DFT results

1. HfZrCoP (space group P21/m, #11), -1.5% uniaxial strain along [100]: PET-OMat-S (machine-learned potential) volume 16 Å^3/atom
2. ordered Ge0.75Si0.25O2 (space group Cmmm, #65), +1% biaxial strain in the (100) plane: DFT (PBE) volume 9 Å^3/atom
3. CdGa2As2 (space group Cmmm, #65), at 2 GPa: r²SCAN+D3(BJ) volume 20 Å^3/atom
4. AuGaSe2 (space group P-3m1, #164): r2SCAN meta-GGA volume 20 Å^3/atom
5. PtAuIn2Ge2 (space group R-3m, #166), +1.6% uniaxial strain along [11-20]: DFT (PBE) volume 22 Å^3/atom
6. RbLaAu4O8 (space group I-4, #82): DFT (PBEsol) volume 14 Å^3/atom
7. Ti2Nb3Mo3 (space group Pmm2, #25), -1.2% biaxial strain in the (010) plane: DFT (PBE) volume 17 Å^3/atom
8. ordered Hf0.5Zr0.5W0.5Mo1.5 (space group R3m, #160): DFT (PBEsol) volume 18 Å^3/atom
9. empressite (AgTe): DFT (PBE) volume 27 Å^3/atom [measured: volume = 25.74 Å³/atom (diffraction)]
10. VWO5 (space group Amm2, #38): DFT (PBE) volume 13 Å^3/atom
11. ReWS4 (space group Pm, #6): PBE+D3(BJ) volume 17 Å^3/atom
12. BN (space group F-43m): LAK volume 6 Å^3/atom [measured: volume = 5.91 Å³/atom (diffraction)]
13. NaH (space group Fm-3m), -1.5% biaxial strain in the (001) plane: DFT (PBE) volume 13 Å^3/atom [measured: unstrained NaH (Fm-3m): volume = 14.53 Å³/atom (diffraction)]
14. Cd4SnS3Te2 (space group I4mm, #107), at 0.5 GPa: DFT (PBE) volume 25 Å^3/atom
15. PtNiAgCu5 (space group Pmm2), +0.75% uniaxial strain along [001]: SevenNet-0 (machine-learned potential) volume 13 Å^3/atom
16. Au3In2Ag (space group C2/m, #12): DFT (PBEsol) volume 19 Å^3/atom
17. Li2O (space group Fm-3m, #225), at 12 GPa: r2SCAN meta-GGA volume 7 Å^3/atom [measured: Li2O (Fm-3m) at ambient pressure: volume = 8.18 Å³/atom (diffraction)]
18. ZnSnO2 (space group P4/nmm, #129): r²SCAN+rVV10 volume 14 Å^3/atom
19. PbSiO4 (space group Cmmm): PET-OMat-S (machine-learned potential) volume 11 Å^3/atom
20. cubic AlP: GFN1-xTB (tight binding) volume 21 Å^3/atom
21. wurtzite BP: PBEsol+D3(BJ) volume 11 Å^3/atom [measured: BP (F-43m): volume = 11.77 Å³/atom (diffraction)]
22. orthorhombic NiSi (space group Pnma, #62), -1% biaxial strain in the (001) plane: PET-OMAD-S (machine-learned potential) volume 12 Å^3/atom [measured: unstrained NiSi (Pnma): volume = 12.09 Å³/atom (diffraction)]
23. TiNb2CN2 (space group Imm2, #44): PET-OMAD-S (machine-learned potential) volume 10 Å^3/atom
24. HfTi2TaSi8 (space group Pm, #6), at 4 GPa: DFT (PBEsol) volume 14 Å^3/atom